crystal & symmetry & case & method & remark & result & expt. \\
\hline
cubic ordered Hf0.125Zr0.875N & Fm-3m & - & r2SCAN & - & logarithmic mean energy of the phonons that couple in r2SCAN 28.7 meV; London penetration depth without defects in r2SCAN 33 nm; coherence length without defects in r2SCAN 51 nm; spread of the superconducting gap over the Fermi surface in r2SCAN 46 %; product of λ and the phonons' mean square energy in r2SCAN 1212 meV²; depairing current density without defects 178 MA/cm² & - \\
tetragonal BiLa2Te3 & P-4m2 & (110) facet & r2SCAN+rVV10 & - & work function 4.0 eV & - \\
cubic InCu3 & Fm-3m & - & r2SCAN+rVV10 & - & energy of formation 0.0 eV/atom & - \\
YHfTaO6 & P312 & - & r2SCANh & without LO-TO splitting & top optical phonon 758 cm-1 & - \\
rhombohedral SnAl2GaLiAs4 & R3m & temperature: 300 & Boltzmann equation in the hybrid HSE06 & - & mean lattice thermal conductivity at 300 K by the Boltzmann equation in HSE06 11.85 W/(m K); lattice thermal conductivity in HSE06 at 300 K in the worst direction 2.79 W/(m K); ratio of the lattice thermal conductivity in HSE06 at 300 K in the best direction to that in the worst 5.9; mean width of the phonons, as a share of their frequency, in HSE06 at 300 K 1.1 %; share of the lattice thermal conductivity that is tunnelling between modes at 300 K by the Boltzmann equation in HSE06 1.54 % & - \\
TaMn2 & P63/mmc & - & r2SCAN+rVV10 & - & volume 14 Å³/atom & volume = 13.26 Å³/atom (diffraction) \\
Rb2Na2Sn2Sb2BrCl & R3m & - & r2SCAN & - & net moment 0.0 μB/atom & - \\
rhombohedral ScCuO3 & R3c & - & r2SCAN+U & - & shear modulus 78 GPa; Young's modulus 204 GPa & - \\